{"compound": "monoclinic NSe", "space_group": "#15", "system": "at 0.5 GPa", "method": "HSE12s", "calculated bandgap energy [eV]": 2.71}
{"compound": "ZrV3C4", "space_group": "Pm-3m", "system": "on the lattice of ZrTa3C4", "method": "HISS+SOC", "calculated bandgap energy [eV]": 0.00}
{"compound": "ScNiC2", "space_group": "Amm2", "method": "SG4", "calculated bandgap energy [eV]": 0.00}
{"compound": "cubic SrCaPtZn", "space_group": "#216", "method": "HISS+SOC", "calculated bandgap energy [eV]": 0.00}
{"compound": "trigonal Zr2N", "space_group": "#164", "method": "HSE12s+SOC", "calculated bandgap energy [eV]": 0.00}
{"compound": "rhombohedral NaBiS2", "space_group": "#160", "experiment": "NaBiS2 (alloy, Fm-3m): band gap = 1.4 eV (nanostructure, optical absorption)", "method": "HSE06", "calculated bandgap energy [eV]": 1.88}
{"compound": "CaCuGe", "space_group": "P-6m2", "system": "on the lattice of SrCuGe", "method": "WC", "calculated bandgap energy [eV]": 0.00}
{"compound": "ScRhNiIn", "space_group": "F-43m", "method": "HSE06", "calculated bandgap energy [eV]": 0.00}